HSE gives AgCu$_{2}$AsS$_{4}$ in Pmn2$_{1}$ a theoretical density of 4.599 g cm⁻³, an average nearest-neighbor distance of 2.264 Å, a unit-cell edge length a of 7.793 Å, a unit-cell parameter b of 6.454 Å, a lattice parameter c of 6.290 Å and a mean As–neighbor distance (4 nearest neighbors) of 2.196 Å.
rev-vdW-DF2 predicts that Tl$_{3}$AgAl$_{2}$F$_{10}$ (thallium silver aluminum fluoride) in Pmm2 has a theoretical density of 5.253 g cm⁻³, an average nearest-neighbor distance of 1.994 Å, a unit-cell edge length a of 6.102 Å, a unit-cell parameter b of 6.317 Å, a lattice parameter c of 7.913 Å and a mean Tl–neighbor distance (4 nearest neighbors) of 2.737 Å.
r²SCAN gives intermetallic ZrRe$_{2}$ in P6$_{3}$/mmc a theoretical density of 14.80 g cm⁻³, an average nearest-neighbor distance of 2.747 Å, a unit-cell edge length a of 5.272 Å, a lattice parameter c of 8.646 Å and a mean Zr–neighbor distance (16 nearest neighbors) of 3.126 Å. Experiment gives it a = 5.27, c = 8.636 Å (polycrystal, powder XRD).
r²SCAN gives MoW2Al3O12 in C2/m a theoretical density of 6.801 g cm⁻³, an average nearest-neighbor distance of 1.895 Å, a unit-cell edge length a of 8.501 Å, a unit-cell parameter b of 6.675 Å, a lattice parameter c of 6.947 Å and a β angle of the conventional unit cell of 114.2 °.
GGA-PBEsol gives VFe$_{3}$Mn$_{2}$Ge$_{2}$N$_{2}$ in Fmm2 (remark: doubtful) a theoretical density of 7.874 g cm⁻³, an average nearest-neighbor distance of 1.992 Å, a unit-cell edge length a of 7.542 Å, a unit-cell parameter b of 7.637 Å, a lattice parameter c of 7.347 Å and a mean Fe–neighbor distance (2 nearest neighbors) of 1.880 Å.
GGA-PBEsol gives Sn2Ge8S2Te7Se in Pm a theoretical density of 6.101 g cm⁻³, an average nearest-neighbor distance of 2.769 Å, a unit-cell edge length a of 7.137 Å, a unit-cell parameter b of 4.115 Å, a lattice parameter c of 17.34 Å and a β angle of the conventional unit cell of 97.50 °.
r²SCAN gives La$_{3}$Pd$_{2}$Ge$_{4}$ (lanthanum palladium germanide) in C2/m a theoretical density of 7.293 g cm⁻³, an average nearest-neighbor distance of 2.728 Å, a unit-cell edge length a of 11.47 Å, a unit-cell parameter b of 4.333 Å, a lattice parameter c of 8.605 Å and a β angle of the conventional unit cell of 101.5 °.
r²SCAN gives Sr2AlTe4 in P21/m a theoretical density of 4.944 g cm⁻³, an average nearest-neighbor distance of 2.822 Å, a unit-cell edge length a of 8.004 Å, a unit-cell parameter b of 6.665 Å, a lattice parameter c of 9.390 Å and a β angle of the conventional unit cell of 107.1 °.
r²SCAN gives Zr$_{3}$Ti$_{3}$Ta$_{2}$N$_{2}$ (zirconium titanium tantalum nitride) in Fmmm a theoretical density of 8.248 g cm⁻³, an average nearest-neighbor distance of 2.309 Å, a unit-cell edge length a of 8.178 Å, a unit-cell parameter b of 8.748 Å, a lattice parameter c of 9.087 Å and a mean Ti–neighbor distance (2 nearest neighbors) of 2.066 Å.
r²SCAN gives Zn$_{3}$CdHg$_{6}$S$_{2}$Te$_{8}$ in Cm a theoretical density of 6.880 g cm⁻³, an average nearest-neighbor distance of 2.664 Å, a unit-cell edge length a of 36.60 Å, a unit-cell parameter b of 4.457 Å, a lattice parameter c of 7.704 Å and a β angle of the conventional unit cell of 94.05 °.
GGA-PBEsol predicts that intermetallic Co$_{4}$NiAl$_{3}$ in Cmmm has a theoretical density of 7.082 g cm⁻³, an average nearest-neighbor distance of 2.409 Å, a unit-cell edge length a of 5.614 Å, a unit-cell parameter b of 7.923 Å, a lattice parameter c of 3.958 Å and a mean Co–neighbor distance (8 nearest neighbors) of 2.427 Å.
r2SCAN+rVV10 predicts that W$_{3}$SeS in Cmcm has a theoretical density of 12.67 g cm⁻³, an average nearest-neighbor distance of 2.539 Å, a unit-cell edge length a of 4.195 Å, a unit-cell parameter b of 19.72 Å, a lattice parameter c of 4.200 Å and a mean S–neighbor distance (4 nearest neighbors) of 2.414 Å.
rev-vdW-DF2 gives TiCl$_{2}$I in Cmcm a theoretical density of 3.630 g cm⁻³, an average nearest-neighbor distance of 2.501 Å, a unit-cell edge length a of 10.91 Å, a unit-cell parameter b of 7.047 Å, a lattice parameter c of 5.847 Å and a mean Cl–neighbor distance (2 nearest neighbors) of 2.411 Å.
r²SCAN gives Ni4AgPdSn8 in C2/m a theoretical density of 8.542 g cm⁻³, an average nearest-neighbor distance of 2.615 Å, a unit-cell edge length a of 17.98 Å, a β angle of the conventional unit cell of 97.59 °, a mean Ag–neighbor distance (8 nearest neighbors) of 2.821 Å and a mean Pd–neighbor distance (8 nearest neighbors) of 2.763 Å.
GGA-PBEsol predicts that SrEuCa12 in R-3 has a theoretical density of 2.096 g cm⁻³, an average nearest-neighbor distance of 3.727 Å, a unit-cell edge length a of 16.24 Å, a lattice parameter c of 7.501 Å, a mean Eu–neighbor distance (8 nearest neighbors) of 3.748 Å and a mean Sr–neighbor distance (8 nearest neighbors) of 3.796 Å.
GGA-PBEsol gives CsPbInBr$_{4}$Cl$_{2}$ in C2 a theoretical density of 3.986 g cm⁻³, an average nearest-neighbor distance of 2.735 Å, a unit-cell edge length a of 7.156 Å, a unit-cell parameter b of 12.95 Å, a lattice parameter c of 7.614 Å and a β angle of the conventional unit cell of 93.37 °.
GGA-PBEsol gives Zn4Hg4SeSTe6 in Cm a theoretical density of 6.880 g cm⁻³, an average nearest-neighbor distance of 2.582 Å, a unit-cell edge length a of 28.55 Å, a unit-cell parameter b of 4.363 Å, a lattice parameter c of 7.549 Å and a β angle of the conventional unit cell of 95.01 °.
HSE predicts that Mg$_{4}$TeS$_{3}$ in Amm2 has a theoretical density of 2.558 g cm⁻³, an average nearest-neighbor distance of 2.483 Å, a unit-cell edge length a of 4.192 Å, a unit-cell parameter b of 9.693 Å, a lattice parameter c of 10.26 Å and a mean Te–neighbor distance (4 nearest neighbors) of 2.729 Å.
r²SCAN gives Ca$_{2}$IrRhO$_{6}$ (calcium iridium rhodium oxide) in C2/m a theoretical density of 6.946 g cm⁻³, an average nearest-neighbor distance of 2.070 Å, a unit-cell edge length a of 9.811 Å, a unit-cell parameter b of 3.153 Å, a lattice parameter c of 7.285 Å and a β angle of the conventional unit cell of 90.06 °.
r²SCAN gives Ni$_{2}$CuAuTe$_{8}$ (nickel copper gold telluride) in C2/m a theoretical density of 7.763 g cm⁻³, an average nearest-neighbor distance of 2.616 Å, a unit-cell edge length a of 10.57 Å, a unit-cell parameter b of 7.921 Å, a lattice parameter c of 8.837 Å and a β angle of the conventional unit cell of 126.0 °.
r²SCAN predicts that Sr2TaNbO7 in Amm2 has a theoretical density of 6.027 g cm⁻³, an average nearest-neighbor distance of 2.045 Å, a unit-cell edge length a of 5.712 Å, a unit-cell parameter b of 3.966 Å, a lattice parameter c of 27.29 Å and a mean Ta–neighbor distance (6 nearest neighbors) of 2.000 Å.
GGA-PBEsol predicts that Fe2PdPt5 in I4/mmm (remark: not the ground state) has a theoretical density of 17.36 g cm⁻³, an average nearest-neighbor distance of 2.722 Å, a unit-cell edge length a of 5.447 Å, a lattice parameter c of 7.695 Å, a mean Pd–neighbor distance (12 nearest neighbors) of 2.723 Å and a mean Pt–neighbor distance (12 nearest neighbors) of 2.723 Å.
r²SCAN predicts that Ag$_{2}$CdGeS$_{4}$ in Pmn2$_{1}$ has a theoretical density of 4.778 g cm⁻³, an average nearest-neighbor distance of 2.339 Å, a unit-cell edge length a of 7.793 Å, a unit-cell parameter b of 7.088 Å, a lattice parameter c of 6.656 Å and a mean Ge–neighbor distance (4 nearest neighbors) of 2.231 Å. When it is measured, the density is 4.8334 g/cm³ (orthorhombic, Pmn2_1, X-ray density).
HSE gives AlGa$_{5}$Si$_{6}$P$_{6}$ in Cm a theoretical density of 3.314 g cm⁻³, an average nearest-neighbor distance of 2.329 Å, a unit-cell edge length a of 6.667 Å, a unit-cell parameter b of 11.55 Å, a lattice parameter c of 9.761 Å and a β angle of the conventional unit cell of 103.2 °.
r²SCAN gives intermetallic BaCaPb$_{4}$ in Pnma a theoretical density of 8.207 g cm⁻³, an average nearest-neighbor distance of 3.220 Å, a unit-cell edge length a of 9.519 Å, a unit-cell parameter b of 7.253 Å, a lattice parameter c of 11.80 Å and a mean Ba–neighbor distance (9 nearest neighbors) of 3.636 Å.
HSE gives Sr$_{2}$TaNbN$_{2}$O$_{4}$ in I4 a theoretical density of 6.782 g cm⁻³, an average nearest-neighbor distance of 2.049 Å, a unit-cell edge length a of 5.571 Å, a lattice parameter c of 8.537 Å, a mean Nb–neighbor distance (5 nearest neighbors) of 1.982 Å and a mean Ta–neighbor distance (5 nearest neighbors) of 1.980 Å.
HSE06+D3 gives ZrW$_{2}$O$_{8}$ (zirconium tungsten oxide) in P$\bar{3}$m1 a theoretical density of 5.262 g cm⁻³, an average nearest-neighbor distance of 1.792 Å, a unit-cell edge length a of 5.882 Å, a lattice parameter c of 6.182 Å and a mean W–neighbor distance (4 nearest neighbors) of 1.775 Å. Experimentally, ZrW2O8 (P213) has a density of 5.08 g/cm³.
r²SCAN gives intermetallic RhNi$_{3}$Pt in Cm a theoretical density of 12.72 g cm⁻³, an average nearest-neighbor distance of 2.533 Å, a unit-cell edge length a of 8.133 Å, a unit-cell parameter b of 3.667 Å, a lattice parameter c of 5.776 Å and a β angle of the conventional unit cell of 134.0 °.
r²SCAN gives Nb$_{3}$CoSb (niobium cobalt antimonide) in P2$_{1}$/m a theoretical density of 8.564 g cm⁻³, an average nearest-neighbor distance of 2.526 Å, a unit-cell edge length a of 7.141 Å, a unit-cell parameter b of 3.667 Å, a lattice parameter c of 7.423 Å and a β angle of the conventional unit cell of 113.6 °.
r²SCAN predicts that YLu3Cu4C4 in I-42m has a theoretical density of 8.437 g cm⁻³, an average nearest-neighbor distance of 2.059 Å, a unit-cell edge length a of 5.253 Å, a lattice parameter c of 13.07 Å, a mean Y–neighbor distance (4 nearest neighbors) of 2.511 Å and a mean Lu–neighbor distance (4 nearest neighbors) of 2.461 Å.
GGA-PBEsol gives AlMgZnSbO$_{6}$ in R3 a theoretical density of 5.489 g cm⁻³, an average nearest-neighbor distance of 1.950 Å, a unit-cell edge length a of 5.107 Å, a lattice parameter c of 13.44 Å, a mean Zn–neighbor distance (3 nearest neighbors) of 1.994 Å and a mean Mg–neighbor distance (3 nearest neighbors) of 2.020 Å.
r²SCAN predicts that intermetallic BaCa$_{2}$Pb in Cmcm has a theoretical density of 4.336 g cm⁻³, an average nearest-neighbor distance of 3.391 Å and a mean Pb–neighbor distance (9 nearest neighbors) of 3.505 Å.